Simulation summary

GGA-PBE predicts that a (11-20)-oriented surface of AgF2H (space group R-3m) (t_film = 7.4 Å) has an electron affinity (EA) of 4.07 eV.
GGA-PBEsol predicts that a substitutional Ti impurity at the Sc site (site 1 of 2) in ordered Sc0.75Al0.25N (space group C2/m) (doped with 8.33% titanium) has a computed ε(lowest unoccupied) − ε(highest occupied) of 0.000 eV.
PBE+rVV10L predicts that 1T-HfSe2 (space group P-3m1) has a computed E_gap of 0.22 eV. Experiment gives it a band gap of 1.1 eV.
B3LYP predicts that a substitutional Zn impurity at the Al site in AlGaO3 (space group R32) (doped with 12.5% zinc) has a computed largest energy gap near the Fermi level of 4.993 eV, a computed ε(lowest unoccupied) − ε(highest occupied) of 0.000 eV, a cell spin magnetic moment of 1 Bohr magnetons and a largest local spin magnetic moment μ_spin of 0.113 Bohr magnetons. Measurements on AlGaO3 (alloy, R-3c) find a band gap of 6.45 eV (film, XPS energy-loss onset).
PBE+D3(BJ) gives a substitutional Zn impurity at the Ga site in GaIn3S2Se2 (space group P3m1) ((0001)-oriented, in-plane biaxial strain of -3%, 1 of 4 sites doped) a lattice parameter along the a axis of 3.770 Å, a c lattice constant of 16.31 Å, an average nearest-neighbor distance at the 4-coordinate dopant site of 2.477 Å and a change in average atomic volume of -1.739 %.
GGA-PBE gives a neutral N-site vacancy in CN2Ta6 (space group P-31m) (vs. pure elements, 27 atoms/cell) an E_f of 3.31 eV.
PET-MAD-S 1.6 (machine-learned potential) predicts that a substitutional Pt impurity at the Cu site in Heusler Cu2InLa (1 out of 16) has a substitutional energy of -1.10 eV.
GGA-PBE predicts that a (001)-oriented surface of Cu3Ni2 (space group C2/m) (t_film = 4.0 Å) has an E_vac − EF of 4.58 eV.
GGA-PBEsol gives neutral Mn on the Mg site (site 1 of 2) in Mg3Mn2O5 (space group C2/m) (30-atom simulation cell) (remark: not the ground state; doubtful: the moment doesn't fit the electron count, so bands are partly filled on this k-mesh) a cell spin magnetic moment of 34.43 Bohr magnetons and a largest local spin magnetic moment μ_spin of 4.380 Bohr magnetons.
GGA-PBE predicts that a (111)-oriented surface of diamond-cubic Ge (space group Fd-3m) (H-capped slab of thickness 9.8 Å) has an electron affinity (EA) of 3.77 eV.
GGA-PBE gives a (11-20)-oriented surface of Hf2CH (space group R-3m) (t_film = 9.8 Å) a computed E_gap of 0.00 eV.
r²SCAN+D3(BJ) gives a freestanding sheet of GaSb3Se4Te2 (space group Cm) (thickness 1 layer) (remark: doubtful) an ionization potential (IP) of 4.97 eV.
PBE+D3(BJ) gives a (110)-oriented surface of zinc-blende SZn (t_film = 7.6 Å) an ionization potential (IP) of 6.09 eV. When the (110) surface of SZn (F-43m) is measured, the ionisation energy is 7.5 eV ((110) face, photoemission).
rev-vdW-DF2 predicts that a (100)-oriented surface of ordered Si0.5Ge0.5 (space group Iba2) (H-capped slab of thickness 13.5 Å) (remark: doubtful: it includes the strain energy of another functional's geometry) has a surface formation energy with respect to the bulk and H2 molecules of 0.379 J/m2.
revTPSS gives a (110)-oriented surface of c-Si (H-capped slab of thickness 11.5 Å) an ionization potential (IP) of 4.76 eV.
GGA-PBE gives a (001)-oriented surface of CuO4Sr2 (space group I4/mmm) (t_film = 6.0 Å) (remark: doubtful) a density of electronic states g(E) within roughly 0.2 eV on either side of the Fermi level of 0.326 states/eV per atom.
PBE0 predicts that a neutral In-site vacancy (next to 1 Ga and 3 S) in GaInSSe (space group P3m1) (32-atom simulation cell) (remark: doubtful) has a cell spin magnetic moment of 0.500 Bohr magnetons and a largest local spin magnetic moment μ_spin of 0.124 Bohr magnetons.
GGA-PBE predicts that the (11-20) surface of Ca2PI (space group R-3m) (12.9 Å film) has an E_surf of 0.68 J/m2.
GGA-PBE predicts that a (11-20)-oriented surface of Ga2Y (space group P6/mmm) (t_film = 12.7 Å) has an E_surf of 1.21 J/m2.
DFT-LDA gives a (100)-oriented surface of As2Nb (space group C2/m) (t_film = 8.1 Å) a mean distance to the closest neighbouring atom of 2.597 Å, an extent of the slab's atomic coordinates along the surface normal of 6.323 Å and a shortest nearest-neighbor distance of 2.550 Å.
r²SCAN+D3(BJ) gives a sheet of tolbachite (CuCl2) (space group C2/m) (2 layers) a largest local spin magnetic moment μ_spin of 0.551 Bohr magnetons.
PET-OMat-S (machine-learned potential) predicts that a substitutional Pt impurity at the Li site in LiO6SbZn3 (space group R-3c) (1 out of 4) has a substitutional energy of 5.87 eV.
GGA-PBEsol gives a (100)-oriented surface of AsMn2 (space group P4/nmm) (t_film = 7.1 Å) an E_vac − EF of 4.16 eV.
GGA-PBEsol predicts that O8SiZr3 (space group P-43m) has a volume of 10.5 Å3/atom.